Calculations on β-MnS (F-43m, no. 216) with r2SCAN+D4 yield a volume of 21 Å³ per atom. Experimentally, it has a volume of 21.95 Å³/atom (diffraction).

Calculations on orthorhombic SrH2 with MACE-MPA-0 (a learned potential that was trained on PBE), at its own relaxed structure and not DFT's yield a volume of 15 Å³ per atom. Measurements on it find a volume of 14.93 Å³/atom (293 K, diffraction).

Calculations on Ba3Bi2TeO9 (P-3c1, no. 165) (on the r2SCAN structure) with QSGW yield a calculated least direct gap of 4.64 eV.

With PET-OMat (a learned potential that was trained on PBE), at its own relaxed structure and not DFT's, we obtain for CuF (F-43m) a volume of 14 Å³ per atom.

With HSE06+D3, we obtain for CsSbSe2 (P21/c, no. 14) a calculated band gap of 2.0 eV.

With r2SCAN0, we obtain for Lu (P63/mmc) a volume of 30 Å³ per atom. In the lab, it shows a volume of 29.50 Å³/atom (diffraction).

With optB86b-vdW, we obtain for EuCdGeS4 (Ama2, no. 40) a spin moment of Eu of 6.74 μB.

Calculations on KF (Fm-3m, no. 225) with RPBE yield an isotropic shear modulus of 14.0 GPa, an isotropic Young's modulus of 35.0 GPa, an isotropic Poisson's ratio of 0.245, an elastic constant C11 of 43.3 GPa, an elastic constant C12 of 12.6 GPa and an elastic constant C13 of 12.6 GPa. Measurements on it find a shear modulus of 17 GPa (rocksalt), a Young's modulus of 41 GPa, a Poisson's ratio of 0.275 (rock salt, 295 K, Hill average of single-crystal constants, ultrasonic pulse), a C11 of 65 GPa (cubic, single crystal, 298 K) and a C12 of 14.9 GPa (rock salt, single crystal).

With revTPSS, we obtain for zircon-type YbPO4 a lattice constant a of 6.870 Å and a lattice constant c of 5.992 Å. In the lab, it shows a = 6.808, c = 5.964 Å (xenotime, single crystal, single-crystal X-ray diffraction).

With vdW-DF3-opt2, we obtain for Ba2SmInTe5 (Cmc21) a volume of 36 Å³ per atom. In experiments on Ba2SmInTe5 (Cmc21), the volume is 35.76 Å³/atom (153 K, diffraction).

With PBE+U, we obtain for corundum-type Cr2O3 a bulk modulus of 205 GPa. When Cr2O3 (R-3c) is measured, the bulk modulus is 233.9 GPa (α-Al2O3 type (trigonal), single crystal, 293 K, adiabatic, Hill average, ultrasonic pulse).

Calculations on bcc Ta with PBE yield a magnetic moment of 0.0 μB per atom.

With r2SCAN+D3, we obtain for cubic CdS (F-43m, no. 216) an elastic constant C33 of 74.4 GPa, an elastic constant C44 of 25.2 GPa and an elastic constant C66 of 25.2 GPa.

With r2SCAN, we obtain for Cr3Ir (Pm-3n) a spin moment of Cr of 2.02 μB.

Calculations on Cu2ZnSiS4 (Pmn21, no. 31) with revPBE yield a formation energy of -0.5 eV per atom.

With r2SCAN, we obtain for LiSn2As2 (R-3m, no. 166) a cohesive energy of 3.04 eV per atom.

With revPBE, we obtain for CsBi3Se5 (Pnma, no. 62) a volume of 36 Å³ per atom. In the lab, it shows a volume of 32.86 Å³/atom (293 K, diffraction).

With r2SCANh, we obtain for double perovskite Ca2AlNbO6 an electronic permittivity of 4.04.

With r2SCAN+D3, we obtain for 1T-PtS2 a highest phonon at Γ with LO-TO splitting of 346 cm⁻¹.

Calculations on Li2In2SiSe6 (Cc, no. 9) with HSEsol yield a volume of 25 Å³ per atom. In the lab, it shows a volume of 25.07 Å³/atom (296 K, diffraction).

With optB88-vdW, we obtain for α-NiS a formation energy of -0.3 eV per atom. Experimentally, it has a formation enthalpy of -92.8 kJ/mol (NiAs type, 298 K).

With optB88-vdW, we obtain for Tl2Hg3S4 (C2/c, no. 15) a volume of 27 Å³ per atom. In the lab, it shows a volume of 25.07 Å³/atom (293 K, diffraction).

With rev-vdW-DF2, we obtain for α-La2S3 a formation energy of -2.3 eV per atom. In experiments on it, the formation enthalpy is -1184.1 kJ/mol (rhomb, 298 K).

Calculations on L12 FePd3 with r2SCAN yield a magnetic moment of 1.1 μB per atom. When FePd3 (Pm-3m) is measured, the saturation moment per atom is 1.09 μB (experimental moment per formula unit).